Simulation summary

r2SCAN predicts that BiSbSi3S9 (P63) has a volume of 26.7 Å³ per atom.

PBEsol predicts that Hg3Zn3S4Te2 (Cm) has a volume of 25.1 Å³ per atom.

r2SCAN gives MgZnSi2Sb2As2 (C2) a volume of 25.5 Å³ per atom.

PBEsol gives NaLiAl2Se4 (I-4) a volume of 24.7 Å³ per atom.

PBEsol gives ordered Hg0.25Mg0.125Cd0.625Te (Pm) a volume of 34.2 Å³ per atom.

r2SCAN+D3(BJ)-ATM gives Nb2Ru6B (Fm-3m) a volume of 13.6 Å³ per atom.

SevenNet-0 (machine-learned potential) predicts that VIr2Te3Se3 (Cm) has a volume of 22.6 Å³ per atom.

r2SCAN gives Sr2Rh3Sb4 (Fmmm) a volume of 24.0 Å³ per atom.

HSE06 predicts that ordered Mg0.25Hg0.25Zn0.5S (Cm) has a volume of 22.1 Å³ per atom.

LDA predicts that CaBSi (P-6m2) has a volume of 15.2 Å³ per atom.

r2SCAN predicts that Cu2SiSeTe2 (Cmc2_1) has a volume of 24.1 Å³ per atom.

As measured, MgTe2 (Pa-3) has a volume of 28.89 Å³/atom (diffraction). PBEsol gives pyrite-type magnesium ditelluride a volume of 28.5 Å³ per atom.

SevenNet-0 (machine-learned potential) gives Co3Cu (Pmmn) a volume of 11.0 Å³ per atom.

optB88-vdW predicts that PbBiSbO6 (P312) has a volume of 16.1 Å³ per atom.

r2SCAN predicts that Sc3Ag2Ga4 (C2/m) has a volume of 18.2 Å³ per atom.

PBEsol predicts that Sr2LaTe3 (P-3m1) has a volume of 34.5 Å³ per atom.

r2SCAN predicts that Zr3CoNi2Al3 (P-62m) has a volume of 15.8 Å³ per atom.

SevenNet-l3i5 (machine-learned potential) predicts that Mn2FePdCoNi (I4mm) (remark: doubtful: it relaxed to a cell whose proportions differ from the given one's by over 8%) has a volume of 12.9 Å³ per atom.

PET-OMat-S (machine-learned potential) predicts that InRuCo2C (Cmmm) has a volume of 12.2 Å³ per atom.

HSE06 gives In2Al2BAs2P3 (Cm) a volume of 21.1 Å³ per atom.

PET-MAD-S 1.6 (machine-learned potential) gives Fr2NaInF6 (Fm-3m) a volume of 18.4 Å³ per atom.

PBEsol gives Ta4NbV3W4Mo4 (Amm2) a volume of 15.6 Å³ per atom.

r2SCAN gives Cs4RuO4 (I4/m) (remark: not the ground state) a volume of 24.6 Å³ per atom.

optPBE-vdW predicts that Ni9AgAu2C3 (P-3m1) has a volume of 11.5 Å³ per atom.